Calculated properties

PbCl2 (P21/m, No. 11), (100) plane strained biaxially by +0.5%
functional: LAK
mean atomic volume: 30.8 Å^3/atom
observed: unstrained PbCl2 (Pnma): volume 25.91 Å³/atom (diffraction)

Ti4C (I41/amd, No. 141)
functional: PET-OMAD-S (machine-learned potential)
mean atomic volume: 14.0 Å^3/atom

rock-salt InP, -1.5% uniaxial strain parallel to [111]
functional: r2SCAN-L
mean atomic volume: 20.8 Å^3/atom
observed: unstrained InP (F-43m): volume 25.03 Å³/atom (diffraction)

In3NSb2 (I-4m2)
functional: DFT (PBEsol)
mean atomic volume: 26.9 Å^3/atom

Bi4Te4SeS (P2/m, No. 10)
functional: r2SCAN+D3(BJ)
mean atomic volume: 32.4 Å^3/atom

RbAgSi2 (P4/mmm, No. 123)
functional: DFT (PBEsol)
mean atomic volume: 44.9 Å^3/atom

PbO2 (Pnnm, No. 58)
functional: hybrid DFT (HSE06)
mean atomic volume: 13.9 Å^3/atom
observed: PbO2 (P42/mnm): volume 13.88 Å³/atom (diffraction)

Rb2KTlI4 (P2/m, No. 10)
functional: DFT (PBEsol)
mean atomic volume: 45.2 Å^3/atom

SnSb2O6 (C2/c, No. 15)
functional: hybrid DFT (HSE06)
mean atomic volume: 12.8 Å^3/atom

Ca4MgSe5 (R-3m, No. 166)
functional: DFT (PBEsol)
mean atomic volume: 24.2 Å^3/atom

Al2InGaPSb3 (Amm2)
functional: r2SCAN+D3(BJ)
mean atomic volume: 27.9 Å^3/atom

Hf2ZrIr6Pt3 (C2/m, No. 12), (001) plane strained biaxially by +0.75%
functional: DFT (PBEsol)
mean atomic volume: 15.5 Å^3/atom

As4O2Se3S (P1, No. 1)
functional: PBEsol+D3(BJ)
remark: doubtful: this method may have relaxed the cell to another structure than the given one
mean atomic volume: 18.7 Å^3/atom

BeCdSn2Bi4 (I-4, No. 82)
functional: DFT (r2SCAN)
mean atomic volume: 34.4 Å^3/atom

V2O (P-3m1, No. 164)
functional: DFT (r2SCAN)
mean atomic volume: 10.4 Å^3/atom

SbP3 (R3, No. 146)
functional: DFT (r2SCAN)
mean atomic volume: 23.0 Å^3/atom

YZnNiPb2 (I-4m2, No. 119)
functional: DFT (PBEsol)
mean atomic volume: 21.7 Å^3/atom

B2PSb (P-4m2, No. 115)
functional: MACE-MPA-0 (machine-learned potential)
mean atomic volume: 14.9 Å^3/atom

PbZnSn2Sb4 (I-4, No. 82), at 4.5 GPa
functional: GAM
mean atomic volume: 35.1 Å^3/atom

LaRh2B2P (I4/mmm, No. 139)
functional: r2SCAN-L
mean atomic volume: 15.2 Å^3/atom

SrHg3Ga (I4mm, No. 107), -1.5% uniaxial strain parallel to [100]
functional: hybrid DFT (HSE06)
mean atomic volume: 25.5 Å^3/atom

Zr2MoB6 (P6/mmm, No. 191)
functional: DFT (r2SCAN)
mean atomic volume: 9.7 Å^3/atom

MgSiF6 (R-3, No. 148)
functional: HSE03
mean atomic volume: 11.9 Å^3/atom

KAsS2 (P-3m1, No. 164)
functional: SCAN
mean atomic volume: 22.9 Å^3/atom